First-principles data

We ran Tersoff (force field) on 2H-SiC and found that its mean atomic volume is 10.4 A^3/atom. In experiments on it, the volume is 10.34 Å³/atom (diffraction).
We ran MACE-MPA-0 (machine-learned potential) on C1 Mo1 N1 Ti1 (P-6) and found that its mean atomic volume is 10.8 A^3/atom.
We ran r²SCAN+rVV10 on ordered Sn0.6Ge0.4S2 (P-3m1) (-1.6% biaxial strain in the (0001) plane) and found that its mean atomic volume is 21.3 A^3/atom.
When Cd2 Hg1 Se6 Zn3 (P3m1) is calculated with HSE06, the mean atomic volume is 26.1 A^3/atom.
When O6 Si1 Sn1 Zn2 (R3) (+1.2% biaxial strain in the (11-20) plane) is calculated with r²SCAN, the mean atomic volume is 9.9 A^3/atom.
When ordered Hf0.5Zr0.5O2 (Cmmm) (+1% biaxial strain in the (100) plane) is calculated with PBEsol, the mean atomic volume is 12.8 A^3/atom.
We ran BEEF-vdW on Ag1 Au2 (Immm) and found that its mean atomic volume is 18.6 A^3/atom.
When Ag1 Ga1 Se2 (P-4m2) is calculated with r²SCAN, the mean atomic volume is 24.8 A^3/atom. As measured, Ag1 Ga1 Se2 (I-42d) has a volume of 24.26 Å³/atom (diffraction).
When GaAlNP (R3m) (at 4 GPa) is calculated with SCAN+rVV10, the mean atomic volume is 14.9 A^3/atom.
When S1 Se2 Te1 Zn4 (Cmmm) is calculated with HSE06, the mean atomic volume is 19.4 A^3/atom.
We ran SevenNet-0 (machine-learned potential) on In2 Mg1 S2 Se1 Te1 (P1) and found that its mean atomic volume is 29.3 A^3/atom.
We ran HSE03 on KNa2TlBr3Cl (Pm) and found that its mean atomic volume is 31.0 A^3/atom.
When Sn7GeAs8Se8 (P2) is calculated with PET-OMat-S+D3(BJ) (machine-learned potential), the mean atomic volume is 27.9 A^3/atom.
We ran r²SCAN+rVV10 on Fe1 P1 Te1 (P21/c) and found that its mean atomic volume is 16.4 A^3/atom.
We ran PBEsol on Zr4V2C3 (P31m) and found that its mean atomic volume is 14.6 A^3/atom.
We ran vdW-DF-cx on MnN (I4/mmm) and found that its mean atomic volume is 8.7 A^3/atom.